First-principles data

nickel thallium sulfide (Ni$_2$TlS$_2$), thin (101)-oriented layer, with a thickness of about 7 Å / DFT (LDA) / electronic DOS in a window of about ±0.2 eV centered on the Fermi energy: 0.958 states/eV per atom
Mg2PCl (P-6m2), (11-20) surface, 9.0 Å film / DFT (PBEsol) / electron affinity χ: 3.3 eV
orthorhombic magnesium zinc oxide (MgZnO$_2$) (Pmn2$_1$, #31), (100) face, 4.9 Å thick film / PW91 / electron affinity χ: 3.2 eV
ferrite (elemental iron), (001) face, 8.5 Å thick film / RPBE / net magnetic moment μ: 2.7 μ_B/atom
PdNiGeSi (Pmc21) / PET-OMat-S (machine-learned potential) / arithmetic mean of the Voigt and Reuss shear moduli: 52.61 GPa / E$_{VRH}$: 140.1 GPa
3C-SiC (F-43m), neutral Si vacancy, 54-atom cell, C-rich / MACE-MPA-0 (machine-learned potential) / formation energy E$_f$: 5.6 eV
trigonal gallium aluminum phosphide (Ga$_2$AlP$_3$) (P3m1, #156), (11$\bar{2}$0) face, 9.7 Å thick film / DFT (PBE) / mean nearest-neighbour distance: 2.360 angstrom / slab thickness between the outermost nuclei: 8.192 angstrom / shortest interatomic contact: 2.335 angstrom
rhombohedral Al2 P1 Sb1 (R3m, #160), germanium substituting for antimony (GeSb), 1 in every 7 substituted / DFT (PBEsol) / a-axis lattice constant: 4.058 angstrom / length of lattice vector c: 20.31 angstrom / mean dopant-site bond length (CN = 4): 2.427 angstrom / relative variation of the volume per atom: -1.985 %
tetragonal lead zirconate titanate 50/50 (P4mm, #99), chlorine substituting for oxygen (ClO) (next to 1 Zr), doped with 16.7% chlorine / DFT (PBE) / average distance from the dopant site to its nearest neighbor: 2.485 angstrom / relative variation of the volume per atom: 42.04 %
Sm2O2Te (I4/mmm), (101) surface, 7.5 Å film / PET-OMat-S (machine-learned potential) / surface energy: 0.8 J/m^2
triclinic titanium aluminum nitride (Ti$_2$AlN$_3$) (P$\bar{1}$, #2), neutral aluminum vacancy (VAl), 36 atoms/cell / revTPSS / electronic DOS in a window of about ±0.4 eV centered on the Fermi energy: 0.235 states/eV per atom
CuPt-ordered In$_2$PAs, neutral indium vacancy (VIn) (next to 1 As and 3 P), 28-atom supercell, elemental reference states / DFT (PBE) / formation energy E$_f$: 4.0 eV
rhombohedral Pb1 S1 Se1 Sn1 (R3m, #160) / hybrid DFT (HSE06) / computed electronic band gap: 0.4 eV
trigonal Bi1 Pd1 Pt1 Sb1 (P3m1, #156) / DFT (PBEsol) / formation energy per atom: -0.4 eV atom⁻¹
cubic perovskite strontium titanium trioxide / DFT (r2SCAN) / volume per atom: 12 Å3/atom; vs experiment: volume = 11.85 Å³/atom (diffraction)
molysite (iron trichloride) / r²SCAN+rVV10 (remark: not the ground state) / largest local magnetic moment (spin contribution): 3.990 μ_B; vs experiment: ordered moment = 4.3 μB (for Fe, at 4.2 K, by neutron diffraction)